At the r²SCAN+D3(BJ) level, the (11-20) surface plane of rhombohedral Ti<sub>3</sub>VCN<sub>3</sub> (R3m, rhombohedral) (film thickness 4.4 Å) (remark: doubtful: it includes the strain energy of another functional's geometry) shows an E<sub>surf</sub> of 3.61 J/m2. At the PBEsol level, Ni substituting for Mn (site 1 of 2) in Ti3Mn2 (P4/mmm) (1 in 16) shows an electronic density of states near the Fermi level (within about 0.4 eV) of 1.199 states/eV per atom, an electron spin polarization in an energy window around E<sub>F</sub> of -14.55 %, a total spin magnetic moment of the cell of 4.042 Bohr magnetons and a maximum site-projected spin moment of 0.716 Bohr magnetons. At the PBEsol level, a neutral B vacancy in Sc2Ir5B2Si (P4/mbm) (40-atom cell) shows an electronic density of states near the Fermi level (within about 0.4 eV) of 0.268 states/eV per atom. According to r²SCAN+SOC, Nb substituting for Ta in Ta2W3C5 (P-6m2) (25% Nb) has an electronic density of states near the Fermi level (within about 0.4 eV) of 0.397 states/eV per atom. At the HSE06 level, the (11-20) surface of SrCaRhGa (R3m) (8.5 Å film) shows a vacuum work function of 2.98 eV. According to EAM (force field), the (11-20) surface plane of rhombohedral NiAgCu<sub>2</sub> (R3m, rhombohedral) (film thickness 3.9 Å) has an E<sub>surf</sub> of 1.50 J/m2. At the HISS level, a neutral O vacancy (next to 2 In and 1 W) in InGaWO6 (P-421m) (36-atom cell) shows a computed largest energy gap near the Fermi level of 2.313 eV and a computed energy gap between occupied and unoccupied states of 2.313 eV. According to LDA, a neutral strontium interstitial in tetragonal SrGa<sub>2</sub>O<sub>4</sub> (I-42d, tetragonal) (28-atom supercell, elemental reference states) (remark: doubtful: it includes the strain energy of another functional's geometry) has a formation enthalpy of 1.41 eV. At the rVV10 level, phosphorus replacing sulfur (6-fold site) in trigonal Bi<sub>3</sub>TeS<sub>2</sub> (P-3m1, trigonal) (1 out of 12) shows a ΔE<sub>sub</sub> of 1.37 eV. At the r2SCAN level, a neutral germanium-on-silicon antisite defect (site 3 of 4) in orthorhombic Si<sub>2</sub>CGe (Pmc2<sub>1</sub>, orthorhombic) (32-atom host supercell) shows an average outward relaxation of the first-neighbor shell around the defect of 0.064 angstrom and a max. displacement of host atoms of 0.066 angstrom. According to HSE06, a neutral aluminum vacancy (next to 6 Al, 2 Cu and 2 Ir) in tetragonal TiIrCuAl<sub>6</sub> (P4mm, tetragonal) (36-atom supercell, elemental reference states) (remark: doubtful: it includes the strain energy of another functional's geometry) has a formation enthalpy of 1.23 eV. At the r2SCAN level, the (001) surface plane of cubic V (Fd-3m, cubic) (film thickness 8.0 Å) shows a vacuum work function of 3.57 eV. When V (Im-3m) is measured, the work function is 4.3 eV. At the optB88-vdW level, the (110) surface plane of tetragonal Au<sub>4</sub>Ag<sub>3</sub>Al (P4/mmm, tetragonal) (film thickness 6.3 Å) (remark: doubtful) shows an electronic density of states near the Fermi level (within about 0.2 eV) of 0.315 states/eV per atom. According to PBEsol, the (010) surface plane of orthorhombic TaMn<sub>2</sub>Co<sub>3</sub> (Cmmm, orthorhombic) (film thickness 12.3 Å) has a vacuum work function of 4.74 eV. At the r2SCAN level, a neutral Ga vacancy (site 5 of 8) in Ga4P3As (R3m) (48-atom cell) shows an average outward relaxation of the first-neighbor shell around the defect of -0.090 angstrom and a max. displacement of host atoms of 0.122 angstrom. According to PBEsol, monoclinic Cs<sub>4</sub>LiAg<sub>3</sub>Ti<sub>2</sub>Te<sub>8</sub> (C2, monoclinic) has a V/N of 34.7 Å^3/atom. At the r²SCAN+D3(BJ)-ATM level, a neutral gold-on-niobium antisite defect in tetragonal Zr<sub>2</sub>NbAu (P4/mmm, tetragonal) (32-atom host supercell) shows an electronic density of states near the Fermi level (within about 0.4 eV) of 0.978 states/eV per atom. According to PBEsol, a neutral vanadium vacancy (site 4 of 5) in orthorhombic V<sub>12</sub>Pt<sub>3</sub>As (Pmmm, orthorhombic) (32-atom supercell, elemental reference states) has a formation enthalpy of 2.49 eV. At the evGW@r²SCAN level, titanium replacing magnesium in chalcopyrite MgGeAs<sub>2</sub> (1 out of 8) (remark: doubtful) shows a computed largest energy gap near the Fermi level of 0.880 eV. According to SCAN+rVV10, tetragonal RbScO<sub>2</sub> (I-42d, tetragonal) has a computed minimum direct band gap of 4.015 eV. At the vdW-DF-cx level, Ag2Ti2HfS6 (P-31m) shows an electronic density of states near the Fermi level (within about 0.4 eV) of 0.566 states/eV per atom. According to r²SCAN+D3(BJ)-ATM, O substituting for N in a sheet of AlB2N3 (16.7% O) (remark: doubtful) has an ionisation energy of 4.11 eV. At the HSE06 level, the (10-10) surface of Mg6PtAg2 (P-3m1) (16.2 Å film) (remark: doubtful: the cells may differ in a second way, such as a distortion that only some of them made, so their differences needn't come from the stated change) shows an electronic density of states near the Fermi level (within about 0.2 eV) of 0.345 states/eV per atom. According to r²SCAN+SOC, the (100) surface of Zr3TiN4 (I4/mmm) (9.0 Å film) has an E<sub>surf</sub> of 1.54 J/m2.